Within hybrid DFT (HSE06), cubic PbCsCl<sub>3</sub> (Pm-3m, cubic) is found to have a calculated least direct gap of 2.86 eV.

Zr3Al (Pm-3m) was studied in DFT (LDA), where its volume equals 20 Å³ per atom. Experiment gives Zr3Al (Pm-3m) a volume of 21.18 Å³/atom (diffraction).

InBa<sub>3</sub>S<sub>4</sub>Cl (I4/mcm, tetragonal) (geometry optimized at the r²SCAN+rVV10 level) was studied in QSGW with the vertex, where its calculated least direct gap equals 5.03 eV.

Within r2SCAN+D3, wurtzite BeO (P6<sub>3</sub>mc, hexagonal) is found to have a bulk modulus of 230 GPa. Experiment gives it a bulk modulus of 224 GPa (polycrystal, 293 K).

Within PBE+U, tetragonal MoBaO<sub>4</sub> (remark: the highest polar mode's) is found to have a TO phonon at Γ of 788 cm⁻¹.

Within BLYP, Mg2Si (Fm-3m) is found to have a static dielectric constant of 26. When Mg2Si (Fm-3m) is measured, the static permittivity is 20.

niningerite (MgS) was studied in r2SCAN0, where its highest phonon at Γ with LO-TO splitting equals 417 cm⁻¹ and its LO phonon at Γ equals 417 cm⁻¹. In experiments on it, the zone-centre LO phonon is 430 cm⁻¹ (NaCl type).

Cu<sub>2</sub>CeSi<sub>2</sub> (I4/mmm, tetragonal) was studied in PBE+D3, where its volume equals 16 Å³ per atom. Measurements on it find a volume of 16.59 Å³/atom (198 K, diffraction).

Within SCAN, YB6 (Pm-3m) is found to have a volume of 10 Å³ per atom.

rock-salt KF was studied in r2SCAN+D3, where its bulk modulus equals 38 GPa. In the lab, it shows a bulk modulus of 30.5 GPa (NaCl structure, 298 K, adiabatic).

Within rVV10, cotunnite-type SnCl<sub>2</sub> is found to have a volume of 26 Å³ per atom. Experiment gives SnCl2 (Pnma) a volume of 26.49 Å³/atom (diffraction).

Within HSEsol, LiF is found to have a lattice constant a of 3.964 Å. In experiments on it, a = 4.026 Å.

PbBrF (P4/nmm) was studied in BEEF-vdW, where its lattice constant a equals 4.190 Å and its lattice constant c equals 8.664 Å. In the lab, it shows a = 4.18, c = 7.59 Å (PbFCl type).

Within rVV10, pyrite-type NiSe<sub>2</sub> (Pa-3, cubic) is found to have a net magnetic moment of 0.0 μB per atom.

AuAgTe<sub>4</sub> (P2/c, monoclinic) was studied in r2SCAN0, where its calculated band gap equals 0.9 eV. Measurements on it find a band gap of 0 eV (metallic, no gap).

LaCu2 (P6/mmm) was studied in r2SCAN+rVV10, where its formation energy equals -0.2 eV per atom.

Sn<sub>3</sub>Ce (Pm-3m, cubic) was studied in B3LYP, where its volume equals 29 Å³ per atom. When it is measured, the volume is 26.14 Å³/atom (diffraction).

Within revPBE, rock-salt EuTe (Fm-3m) (remark: the same as without the splitting, since it is a metal in revPBE) is found to have a highest phonon at Γ with LO-TO splitting of 101 cm⁻¹. In experiments on EuTe (phase not stated), the zone-centre LO phonon is 145 cm⁻¹ (1.8 K, resonant Raman scattering).

NaCl was studied in vdW-DF-cx, where its volume equals 23 Å³ per atom. Experimentally, it has a volume of 22.43 Å³/atom (298 K, diffraction).

rock-salt KCl (Fm-3m) was studied in revPBE+D3, where its electronic permittivity equals 2.27. Measurements on KCl (Fm-3m) find an electronic permittivity of 2.19 (NaCl type, optical frequency).

Within AM05, rock-salt BaS is found to have a bulk modulus of 44 GPa. In experiments on BaS (Fm-3m), the bulk modulus is 55.1 GPa (diamond-anvil powder XRD).

Within r2SCAN0, Zn3In2S6 (P3m1) is found to have a calculated band gap of 1.6 eV. Experimentally, Zn3In2S6 (P3m1) has a band gap of 2.74 eV (powder, diffuse reflectance).

Within r2SCAN+D4, spinel Cr<sub>2</sub>CdO<sub>4</sub> (remark: without LO-TO splitting) is found to have a highest zone-center phonon frequency of 697 cm⁻¹. Experimentally, it has a highest zone-centre phonon of 647 cm⁻¹ (cubic spinel, single crystal, 290 K, Raman scattering).

high-temperature monoclinic MoBi<sub>2</sub>O<sub>6</sub> was studied in B3LYP (remark: it relaxed far from the starting structure), where its calculated least direct gap equals 4.50 eV.

Within revTPSS, bixbyite In<sub>2</sub>O<sub>3</sub> is found to have an isotropic shear modulus of 57.8 GPa, an isotropic Young's modulus of 154 GPa, an isotropic Poisson's ratio of 0.336, an elastic constant C11 of 232 GPa, an elastic constant C12 of 119 GPa and an elastic constant C13 of 119 GPa. When In2O3 (phase not stated) is measured, the Young's modulus is 160.03 GPa (film, 298 K, crystallised by plasma bombardment at -800 V bias, on glass, 30 nm indentation depth, nanoindentation).

gamma-Ni<sub>31</sub>Si<sub>12</sub> was studied in RPBE, where its lattice constant a equals 6.724 Å and its lattice constant c equals 12.406 Å. When it is measured, a = 6.671 Å (trigonal P321, diffraction).

cubic HgTe (F-43m, cubic) was studied in r2SCAN+D3, where its TO phonon at Γ equals 105 cm⁻¹. In the lab, it shows a zone-centre TO phonon of 14.6 meV (zincblende, 4 K).

GaAs was studied in vdW-DF2, where its volume equals 26 Å³ per atom. Experimentally, it has a volume of 22.59 Å³/atom (diffraction).

wolframite NbInO<sub>4</sub> was studied in B3LYP, where its volume equals 12 Å³ per atom. When NbInO4 (P2/c) is measured, the volume is 11.96 Å³/atom (diffraction).

KOH (P2<sub>1</sub>/c, monoclinic) was studied in PET-MAD (a learned potential that was trained on r2SCAN), at its own relaxed structure and not DFT's, where its volume equals 14 Å³ per atom. In the lab, it shows a volume of 14.04 Å³/atom (diffraction).

W<sub>5</sub>B<sub>21</sub> (P6<sub>3</sub>/m, hexagonal) was studied in DFT (r2SCAN), where its formation energy equals -0.2 eV per atom.

Within OFR2, half-Heusler SnNiTi is found to have a lattice constant a of 5.880 Å. Measurements on it find a = 5.935 Å (X-ray powder diffraction).